Simulation summary

crystal & space group & case & experiment & method & remark & highest zone-center phonon [cm⁻¹] \\
\hline
Li₂BaSrH₆ & No. 123 & - & - & PET-MAD-S 1.6 (machine-learned potential) & without LO-TO splitting & 1174 \\
YCd & No. 221 & - & - & r2SCAN & without LO-TO splitting & 129 \\
YLuCl₆ & - & two-dimensional crystal, biaxial in-plane strain ε = +3% & - & PBEsol & without LO-TO splitting & 282 \\
Sn₂Si₃CGe₄ & No. 44 & - & - & PET-OMAD-S (machine-learned potential) & without LO-TO splitting & 500 \\
SnGeO4 & F-43m & - & - & PBEsol & without LO-TO splitting & 1016 \\
CuAlNF & No. 156 & - & - & BLYP & without LO-TO splitting & 710 \\
InGaSb2 & P3m1 & - & - & BLYP+D3 & without LO-TO splitting & 196 \\
Ni₃In₅Al & No. 156 & - & - & MACE-MPA-0 (machine-learned potential) & without LO-TO splitting & 199 \\
CaCd₂As₂ & No. 164 & - & - & MACE-MPA-0 (machine-learned potential) & without LO-TO splitting & 161 \\
Cs2LiBiBr6 & Fm-3m & - & - & PBEsol & without LO-TO splitting & 205 \\
rock-salt ScN & - & - & ScN (Fm-3m): highest zone-centre phonon 340.7 cm⁻¹ (film, spectroscopic ellipsometry) & PBEsol & without LO-TO splitting & 310 \\
hexagonal La₂O₂S & - & under biaxial strain of +1.2% in the (112̄0) plane & - & PET-OMat-S (machine-learned potential) & without LO-TO splitting & 388 \\
CdHgS₂ & No. 156 & +1% strain applied along the [0001] axis & - & PBE & without LO-TO splitting & 280 \\
AgCuCl₂ & No. 156 & under biaxial strain of -1.2% in the (0001) plane & - & PBE & without LO-TO splitting & 244 \\
B1 LiH & - & under biaxial strain of -3% in the (111) plane & unstrained LiH (Fm-3m): highest zone-centre phonon 590.4 cm⁻¹ (zone-centre TO phonon) & PBEsol & without LO-TO splitting & 689 \\
BaCaHf₂O₆ & No. 225 & - & - & PBEsol+U & without LO-TO splitting & 853 \\
Sr₃CaHF₇ & No. 38 & - & - & SevenNet-0 (machine-learned potential) & without LO-TO splitting & 841 \\
ScGaAlN₃ & No. 44 & under biaxial strain of +1% in the (001) plane & - & PBE & without LO-TO splitting & 608 \\
CdAuAlSe₄ & No. 160 & - & - & MACE-MPA-0 (machine-learned potential) & without LO-TO splitting & 378 \\
WMoB₄ & No. 166 & - & - & PET-OMAD-S (machine-learned potential) & without LO-TO splitting & 912 \\
SnGe & No. 12 & under biaxial strain of +3% in the (010) plane & - & GFN1-xTB (tight binding) & doubtful: it relaxed to a cell whose proportions differ from the given one's by over 8%; without LO-TO splitting & 194 \\
Mg₂TiGeSe₆ & No. 146 & - & - & MACE-MPA-0 (machine-learned potential) & without LO-TO splitting & 237 \\
wurtzite InAs & P63mc & +1% biaxial strain in the (11-20) plane & InAs (P63mc): highest zone-centre phonon 217.2 cm⁻¹ (nanostructure, 78 K, Raman scattering) & PBEsol & without LO-TO splitting & 208 \\
SnSiGe₂ & No. 115 & +2.4% strain applied along the [001] axis & - & GFN1-xTB (tight binding) & without LO-TO splitting & 325 \\